BEEF-vdW predicts that Ca2MnSnSe4 (P2/m) has a theoretical widest gap in the density of states around E_F of 0.750 eV and a theoretical highest occupied to lowest unoccupied eigenvalue gap of 0.750 eV. HSE06 gives a niobium-for-molybdenum substitution in K2BaMo2O8 (R-3m) (1 in 4) a theoretical widest gap in the density of states around E_F of 4.212 eV, a cell spin magnetic moment of 1 Bohr magnetons and a highest spin moment of any atom of 0.322 Bohr magnetons. HSE06 predicts that a platinum-for-aluminum substitution in double perovskite strontium aluminum tantalate (Fm-3m) (1 in 4) has a theoretical widest gap in the density of states around E_F of 2.387 eV and a theoretical highest occupied to lowest unoccupied eigenvalue gap of 0.000 eV. Experimentally, WPbO4 (scheelite, I41/a) has a band gap of 3.9 eV. WC gives WPbO4 (P213) a theoretical widest gap in the density of states around E_F of 4.442 eV and a theoretical highest occupied to lowest unoccupied eigenvalue gap of 4.442 eV. HSE06 gives a neutral vacancy on the sulfur sublattice (next to 1 Cd and 3 Zn) in CdZn2S3 (Imm2) (30-atom cell) a theoretical widest gap in the density of states around E_F of 2.706 eV and a theoretical highest occupied to lowest unoccupied eigenvalue gap of 2.706 eV. LDA predicts that a tellurium-for-zinc substitution in ZnSiO3 (zinc metasilicate) (Ibam) (1 in 8) (remark: doubtful) has a theoretical widest gap in the density of states around E_F of 2.131 eV. DD-RSH-CAM predicts that neutral phosphorus on the sulfur site in Cs3PS3 (R3m) (28-atom cell) has a theoretical widest gap in the density of states around E_F of 2.563 eV, a theoretical highest occupied to lowest unoccupied eigenvalue gap of 2.563 eV, a cell spin magnetic moment of 1 Bohr magnetons and a highest spin moment of any atom of 0.191 Bohr magnetons. As measured, Ga3AlN4 (alloy, P63mc) has a band gap of 3.95 eV (film, 106 nm, 300 K, spectroscopic ellipsometry). B3LYP gives a neutral Ga vacancy (site 1 of 2) in Ga3AlN4 (Pmm2) (32-atom cell) a theoretical widest gap in the density of states around E_F of 1.687 eV, a theoretical highest occupied to lowest unoccupied eigenvalue gap of 1.403 eV, a cell spin magnetic moment of 3 Bohr magnetons and a highest spin moment of any atom of 0.611 Bohr magnetons.